Measurements on GaS (P63/mmc) find a C11 of 157 GPa (β, single crystal, Brillouin scattering), a C12 of 33.4 GPa (Brillouin scattering by Polian et al.) and a C13 of 15 GPa (β, single crystal, Brillouin scattering). r2SCAN0 gives β-GaS an isotropic shear modulus of 17.5 GPa, an E (polycrystalline average) of 43.0 GPa, a Poisson's ratio of a randomly oriented polycrystal of 0.229, an elastic stiffness constant C<sub>11</sub> of 124 GPa, an elastic stiffness constant C<sub>12</sub> of 31.3 GPa and an elastic stiffness constant C<sub>13</sub> of 4.7 GPa.
In the lab, FeCO3 (R-3c) shows a shear modulus of 51 GPa (siderite), a Poisson's ratio of 0.32 (siderite), a C11 of 229 GPa (by Brillouin spectroscopy), a C12 of 112 GPa (by Brillouin spectroscopy) and a C13 of 75 GPa (by Brillouin spectroscopy). In the lab, FeCO3 (siderite, R-3c) shows a Young's modulus of 125 GPa (film, 298 K, average, polycrystalline corrosion scale grown on carbon steel, Vickers micro-indentation). LDA gives siderite (FeCO3) (R-3c) an isotropic shear modulus of 55.7 GPa, an E (polycrystalline average) of 147 GPa, a Poisson's ratio of a randomly oriented polycrystal of 0.323, an elastic stiffness constant C<sub>11</sub> of 266 GPa, an elastic stiffness constant C<sub>12</sub> of 123 GPa and an elastic stiffness constant C<sub>13</sub> of 93.6 GPa.